Simulation summary

compound	space group	system	functional	remark	energy of formation [eV/atom]	expt.
Ta2O5	Pmm2, no. 25	-	PBE	-	-2.8	Ta2O5 (phase not stated): formation enthalpy -2100 kJ/mol (298 K)
W7Nb	P-4m2	-	r2SCAN+SOC	doubtful: it includes the strain energy of another functional's geometry	0.1	-
AuAg2Sb	P3m1, no. 156	-	PET-OMat-S (machine-learned potential)	-	0.1	-
Cs2Cd3N2Se	P6/mmm, no. 191	-	MACE-MPA-0 (machine-learned potential)	-	0.1	-
rutile GeO2	P42/mnm, no. 136	-	r²SCAN	doubtful: it includes the strain energy of another functional's geometry	-1.9	formation enthalpy -580.1 kJ/mol (298.15 K)
GaAlO3	Pm-3m	-	PBE	-	-1.5	-
K2CoGe2O6	C2221, no. 20	-	PBE+U	-	-2.0	-
Ni5TlF12	Cmmm, no. 65	-	PBE+U	-	-2.2	-
BiFe2AlO6	R3	-	PBE	-	-1.6	-
CaAl2TiO6	P4/mmm, no. 123	-	MACE-MPA-0 (machine-learned potential)	-	-2.7	-
MgSiO3	Imm2	started as Imm2	PBE	doubtful: it includes the strain energy of another functional's geometry	-2.5	MgSiO3 (enstatite (orthorhombic), Pbca): formation enthalpy -1545.6 kJ/mol (298.15 K)
WSnSe4	Pmn21, no. 31	-	LAK	doubtful: it includes the strain energy of another functional's geometry	-0.2	-
CaMg2As2	P-3m1, no. 164	-	MACE-MPA-0+D3(BJ) (machine-learned potential)	-	-1.0	-
Pb4SSeTe2	P2/m, no. 10	-	PET-OMat-S (machine-learned potential)	-	-0.5	-
ZrTi2N3	Cmmm, no. 65	-	PBEsol	-	-1.9	-
TiSi3O8	Cmmm, no. 65	-	r²SCAN	-	-3.0	-
ZnGeAs2	P-4m2, no. 115	-	rSCAN	doubtful: it includes the strain energy of another functional's geometry	-0.2	ZnGeAs2 (I-42d): formation enthalpy -73.2 kJ/mol
NbReS3Se	P3m1, no. 156	-	MACE-MPA-0 (machine-learned potential)	doubtful: it includes the strain energy of another functional's geometry	-0.6	-
WMo2O6	P3m1, no. 156	-	PBE	doubtful: it includes the strain energy of another functional's geometry	-1.9	-
TiTa	Pm-3m, no. 221	-	PBEsol	-	0.1	-
MgGeO2	P4/nmm	-	rVV10	-	-1.9	-
Ti2NbVN4	C2/m, no. 12	-	PBEsol	-	-1.6	-
MoFePtNi	P4mm, no. 99	-	PBEsol	doubtful: it includes the strain energy of another functional's geometry	-0.1	-
BaSrRu2O6	P4/mmm, no. 123	-	PBE	-	-1.8	-